MACE-MPA-0 (machine-learned potential) predicts that TaNb2Co8Al in #160 has a lowest zone-centre optic mode frequency (negative when imaginary) of 41.66 1/cm. HSE06 hybrid DFT gives Ag7Cu in #139 a theoretical E_gap of 0.00 eV. SevenNet-l3i5 (machine-learned potential) predicts that TlCuO2 in P63/mmc (+3% biaxial strain in the (0001) plane) has an E_strained − E_unstrained of 10.68 meV per atom and an average in-plane stress (tensile positive) of 3.435 GPa. GGA-PBEsol gives CaMgPH in #166 a V/N of 18.1 A^3/atom. GGA-PBEsol predicts that Ti9Zn3CN2 in #164 has a V/N of 13.6 A^3/atom. HSE06 hybrid DFT predicts that TaSn4S6Se4 in #156 has a theoretical E_gap of 0.00 eV. SCAN+rVV10 gives MnCu5As in #123 (20 GPa) an electronic density of states near the Fermi level (within about 0.2 eV) of 0.432 states/eV per atom, an electron spin polarization in an energy window around EF of -20.91 % and a maximum atom-resolved spin moment of 3.885 μ_B. SCAN predicts that IrAgCu2Al4 in #156 has an electronic density of states near the Fermi level (within about 0.2 eV) of 0.226 states/eV per atom. GGA-PBEsol predicts that α-cristobalite silicon(IV) oxide has a hole effective mass (harmonic mean over directions) of 1.786 m0. GGA-PBEsol predicts that KNbN2 in #227 (remark: without LO-TO splitting) has a highest optical phonon frequency at Γ of 1082 1/cm. GGA-PBEsol gives NaLiZnTe2 in #156 a V/N of 25.6 A^3/atom. GGA-PBEsol gives NbFeIrNi in #47 ((001) biaxial strain, ε = -4.5%) a lattice parameter a of 3.525 Å, a b of 3.554 Å, a lattice constant c of 3.940 Å, a calculated density of 13.45 g/cm^3, an average nearest-neighbour interatomic distance of 2.503 Å and a minimum first-shell coordination distance d_min of Ni of 2.503 Å. HSE12s predicts that Rh5Pt in #189 (keeping the Pd5Pt lattice) has a theoretical E_gap of 0.00 eV. rev-vdW-DF2 predicts that ordered Sn0.25Ge0.75Se0.75Te0.25 in #6 ((001) biaxial strain, ε = +2.4%) has a V/N of 26.8 A^3/atom. GGA-PBEsol predicts that ordered Sc4Pt2CuZn0.5Cd0.5 in #10 ((001) biaxial strain, ε = -2.4%) has an electronic density of states near the Fermi level (within about 0.4 eV) of 0.659 states/eV per atom, an E_strained − E_unstrained of 12.09 meV per atom and an average in-plane stress (tensile positive) of -4.728 GPa. GGA-PBEsol predicts that Sc7Ni2Te2 in #44 (+3% [100] uniaxial strain) has a theoretical E_gap of 0.00 eV. GGA-PBEsol gives K5CuO2Te in #123 a bulk modulus of 25 GPa. GGA-PBEsol predicts that PdCo2RhO6 in R3 (R3 order with 50% unlike pairs) has a calculated density of 7.356 g/cm^3, an average nearest-neighbour interatomic distance of 1.930 Å, a lattice parameter a of 4.952 Å and a lattice constant c of 26.99 Å. BEEF-vdW predicts that VAu2 in #71 (remark: not the ground state; doubtful: it relaxed to a cell whose proportions differ from the given one's by over 8%) has a V/N of 17.4 A^3/atom. Experimentally, VAu2 (Cmcm) has a volume of 15.93 Å³/atom (diffraction). PET-OMat-S (machine-learned potential) gives TiNiGe in #187 (keeping the TiIrGe lattice) a C44 of 50.91 GPa, a νH of 0.257, a polycrystalline longitudinal elastic wave velocity vl of 5.173 km s⁻¹, a transverse sound velocity vt of the polycrystalline aggregate of 2.958 km s⁻¹ and a Debye temperature derived from elastic moduli of 394.2 K. optB88-vdW predicts that alpha-titanium in #194 has an electronic density of states near the Fermi level (within about 0.2 eV) of 1.172 states/eV per atom and a ⟨vF⟩ of 2.450 10⁵ m/s. vdW-DF predicts that Ba4CuAgAu2O8 in #139 (7.5 GPa) (remark: doubtful: the average over energy may be far from the value at the Fermi level itself, and can even change the other way) has an electronic density of states near the Fermi level (within about 0.4 eV) of 0.614 states/eV per atom. GGA-PBEsol predicts that Ag2Li2TiS4 in I-42m (-1% uniaxial strain along [001]) has a V/N of 20.1 A^3/atom. HSE06 hybrid DFT gives ErZrCo2 in #123 a V/N of 18.1 A^3/atom. GGA-PBEsol predicts that Y2Hf2Ni3 in #166 has an electronic density of states near the Fermi level (within about 0.2 eV) of 0.819 states/eV per atom. MACE-MPA-0 (machine-learned potential) gives Pb2ZnS2Se in #36 (remark: without LO-TO splitting) a highest optical phonon frequency at Γ of 242 1/cm. r2SCAN meta-GGA predicts that Mn4Co3Pt in #123 has an electronic density of states near the Fermi level (within about 0.2 eV) of 0.661 states/eV per atom, an electron spin polarization in an energy window around EF of 82.47 %, a polycrystalline shear modulus in the Voigt-Reuss-Hill approximation of 103.1 GPa, a Hill Young's modulus EH of 262.9 GPa, a C11 of 302.9 GPa and a C12 of 138.8 GPa. GGA-PBEsol gives Cu2HgSiSe4 in #121 (remark: without LO-TO splitting) a highest optical phonon frequency at Γ of 399 1/cm. BEEF-vdW predicts that Cu3NS4 in #121 (keeping the Cu3BS4 lattice) has an electronic density of states near the Fermi level (within about 0.2 eV) of 0.392 states/eV per atom. MACE-MPA-0 (machine-learned potential) gives CrPtAl in #194 (remark: not the ground state; without LO-TO splitting) a highest optical phonon frequency at Γ of 334 1/cm. DD-RSH-CAM gives C7H8N4S in #4 (2 GPa) a theoretical lowest direct band-gap energy E_dir of 5.005 eV. r2SCAN meta-GGA gives ZnGaF5 in #71 a heat of formation of -2.71 eV/atom.